Within revTPSS, molybdenum sulfide (Mo2S3) (P2_1/m) is found to have a Mo spin moment of 0.00 μ_B.
γ-LiAlO2 was studied in r2SCAN, where its heat of formation equals -2.96 eV per atom. As measured, LiAlO2 (P41212) has a formation enthalpy of -1190 kJ/mol (298 K, Kubaschewski's thermochemical tables).
Within vdW-DF-cx, L12 ScAl3 (Pm-3m) is found to have a unit-cell edge length a of 4.085 Å. Experimentally, it has a = 4.103 Å (L12 ordered cubic, 300 K).
AlB2-type UB2 was studied in r2SCAN, where its heat of formation equals -0.60 eV per atom. Measurements on it find a formation enthalpy of -39.3 kcal/mol, or -0.568 eV/atom (298 K).
Within HSE06, D023 ZrAl3 (I4/mmm) is found to have a heat of formation of -0.56 eV per atom. Measurements on it find a formation enthalpy of -0.5348 eV/atom (D023 tetragonal (tI16), 298 K, solution calorimetry in liquid Al).
Within vdW-DF3-opt2, intermetallic VCo3 (P6_3/mmc) is found to have a V spin moment of 0.00 μ_B and a Co spin moment of 0.00 μ_B.
Within r²SCAN+rVV10, åkermanite (Ca2MgSi2O7) is found to have a cohesive energy (Ec) of 6.25 eV per atom.
Within r²SCAN+U+rVV10, Reuss's bound, as under hydrostatic pressure, FeOCl (Pmmn) is found to have a compression modulus of 31 GPa. Experimentally, it has a bulk modulus of 45 GPa (FeOCl type, 6 K, XRD equation of state).
silver palladium oxide (Ag2PdO2) (Immm) was studied in HSEsol, where its calculated energy gap equals 1.02 eV.
barium bismuth indium selenide (Ba2BiInSe5) (Cmc2_1) (on the r2SCAN+rVV10 structure) was studied in r²SCAN+rVV10 with independent particles and HSE06's gap, where absorption reaches 1 per μm (remark: by direct transitions alone, 0.43 eV above the indirect gap), where its calculated opt. band gap equals 2.21 eV. Measurements on it find a band gap of 1.4 eV.
Within HSE06, hexagonal P4O10 (R3c) is found to have a calculated minimum direct band gap of 7.94 eV.
Within AM05, CuFeS2 (I-42d) is found to have a Fe spin moment of 2.68 μ_B. Measurements on it find an ordered moment of 3.85 μB (chalcopyrite, tetragonal, for Fe, powder neutron diffraction).
AlVTe2O8 (P2_1/c) was studied in PBE, where its average volume per atom equals 14.0 Å^3/atom. In experiments on it, the volume is 13.05 Å³/atom (298 K, diffraction).
Within r²SCAN+D4, Ni3TeO6 (R3) (remark: in its own antiferromagnetic order) is found to have a magnetic moment per atom of 0.00 μB/atom.
Within r²SCAN+D4, monoclinic GaTe (C2/m) is found to have a maximum phonon frequency at Γ with the non-analytical term correction of 285 cm-1.
Within r²SCAN+rVV10, B2 ScPt is found to have an average volume per atom of 17.5 Å^3/atom. When it is measured, the volume is 17.48 Å³/atom (diffraction).
Within PBE, EuCd2P2 (P-3m1) is found to have a unit-cell edge length a of 4.359 Å and a c-axis length of 7.091 Å. As measured, it has a = 4.325, c = 7.177 Å (trigonal CaAl2Si2-type, 298 K, XRD).
Within vdW-DF3-opt2, scheelite-type PbWO4 (I41/a) is found to have a C33 of 94.7 GPa, a C44 of 25.6 GPa and a C66 of 41.7 GPa.
cubic CdF2 (on the r2SCAN structure) was studied in r²SCAN with independent particles and HSE06's gap, where absorption reaches 1 per μm (remark: by direct transitions alone, 0.78 eV above the indirect gap), where its calculated opt. band gap equals 5.98 eV. Measurements on CdF2 (Fm-3m) find a band gap of 8.0 eV (approximate).
Within PBEsol, K2Te (Fm-3m) is found to have an average volume per atom of 44.2 Å^3/atom. In the lab, it shows a volume of 46.50 Å³/atom (diffraction).
Within PBEsol, Heusler Rh2CuSn (Fm-3m) is found to have a heat of formation of -0.35 eV per atom.
Within r²SCAN+D4, theta-CuAl2 (I4/mcm) is found to have a unit-cell edge length a of 5.973 Å and a c-axis length of 4.784 Å. As measured, CuAl2 (I4/mcm) has a = 6.054, c = 4.894 Å (θ, tetragonal).
Within optB88-vdW, AlB2-type HfB2 (P6/mmm) is found to have an average volume per atom of 10.0 Å^3/atom. Experiment gives HfB2 (P6/mmm) a volume of 9.90 Å³/atom (diffraction).
lithium calcium osmium oxide (LiCa3OsO6) (R-3c) was studied in MS2, where its average volume per atom equals 12.0 Å^3/atom. Experiment gives it a volume of 12.17 Å³/atom (290 K, diffraction).